Calculated properties

crystal & symmetry & system & functional & remark & volume [Å³ per atom] & experiment \\
\hline
In2GaNAs2 & P3m1 & at 4.5 GPa & PET-OMAD-S (machine-learned potential) & - & 20.9 & - \\
ordered Si$_{0.5}$Ge$_{0.5}$O$_{2}$ & #4 & - & CHGNet 0.3.0 (machine-learned potential) & - & 16.0 & - \\
Sr$_{2}$Zr$_{2}$OSe$_{5}$ & #38 & at 4.5 GPa & SevenNet-l3i5+D3(BJ) (machine-learned potential) & - & 23.3 & - \\
TaW$_{3}$Mo$_{2}$N$_{6}$ & #156 & +1.6% biaxial strain in the (0001) plane & r2SCAN & - & 10.5 & - \\
Na$_{4}$SnO$_{3}$ & #9 & -1.6% biaxial strain in the (100) plane & r2SCAN & - & 16.1 & - \\
Ba$_{2}$LaAg$_{5}$S$_{6}$ & #12 & -1.2% biaxial strain in the (001) plane & PBEsol & - & 22.5 & unstrained Ba2LaAg5S6 (C2/m): volume 23.47 Å³/atom (diffraction) \\
fluorite-type platinum dialuminide & #225 & +1% biaxial strain in the (001) plane & PBE & - & 17.6 & unstrained PtAl2 (Fm-3m): volume 17.20 Å³/atom (diffraction) \\
In$_{4}$Ga$_{3}$Sb$_{7}$ & #160 & R3m order with 29% unlike pairs & PET-OMAD-S (machine-learned potential) & - & 32.0 & - \\
ZrPt & Pm-3m & - & LDA & - & 17.8 & volume 18.13 Å³/atom (diffraction) \\
Ga2AlP3 & P3m1 & - & GFN1-xTB (tight binding) & - & 22.1 & - \\
GeSi7C8 & R3m & - & PBE & - & 10.7 & - \\
ordered Cd$_{0.2}$Hg$_{0.8}$Se & #119 & - & Stillinger-Weber (force field) & - & 28.1 & - \\
Mg$_{3}$Mn$_{4}$O$_{7}$ & #71 & - & PBEsol & - & 10.0 & - \\
YGa$_{2}$ & #191 & - & PBEsol & - & 20.2 & volume 21.10 Å³/atom (diffraction) \\
tetragonal barium titanium oxide & - & -0.5% uniaxial strain along [001] & PET-OMAD-S (machine-learned potential) & - & 12.7 & unstrained BaTiO3 (P4mm): volume 12.86 Å³/atom (diffraction) \\
Ag$_{2}$Bi$_{3}$ & #164 & - & PBE & - & 28.1 & - \\
VTaCSi & R3m & - & LDA & - & 12.4 & - \\
SbBN$_{2}$ & #51 & - & rev-vdW-DF2 & - & 12.8 & - \\
InAlSe$_{3}$ & #12 & - & PBE & - & 25.2 & - \\
Sc$_{2}$Se$_{2}$Te & #166 & - & rVV10 & - & 26.9 & - \\
Ta$_{3}$Co$_{3}$C & #227 & - & PBE & - & 12.9 & - \\
ordered Si$_{0.75}$Ge$_{0.25}$O$_{2}$ & #47 & - & SevenNet-0 (machine-learned potential) & - & 8.5 & - \\
NbC & P-6m2 & - & PBEsol & - & 11.3 & NbC (Fm-3m): volume 11.16 Å³/atom (diffraction) \\
Si$_{3}$P$_{4}$ & #220 & - & LDA & - & 17.7 & - \\
Ag$_{2}$AlBC$_{2}$ & #187 & - & MACE-MPA-0 (machine-learned potential) & doubtful: it relaxed to a cell whose proportions differ from the given one's by over 8% & 12.9 & - \\
HfTi2SiO8 & C2/m & +2% biaxial strain in the (001) plane & PBE & - & 10.6 & - \\
beta-magnesium silicide & - & - & TPSS & - & 21.4 & volume 21.22 Å³/atom (diffraction) \\
YSc$_{2}$AlN$_{4}$ & #12 & - & PBEsol & - & 11.4 & - \\
Ti$_{5}$Ga$_{4}$ & #193 & - & PBEsol & - & 15.6 & volume 16.21 Å³/atom (diffraction) \\
L12 Ni3Mn & Pm-3m & - & MEAM (force field) & - & 11.3 & volume 11.60 Å³/atom (diffraction) \\
LiRhAl$_{2}$ & #225 & - & SCAN & - & 13.3 & volume 13.35 Å³/atom (diffraction) \\
Na6ZnSn2 & C2/m & +1.2% biaxial strain in the (010) plane & PET-OMat-S (machine-learned potential) & - & 29.5 & unstrained Na6ZnSn2 (C2/m): volume 28.26 Å³/atom (293 K, diffraction) \\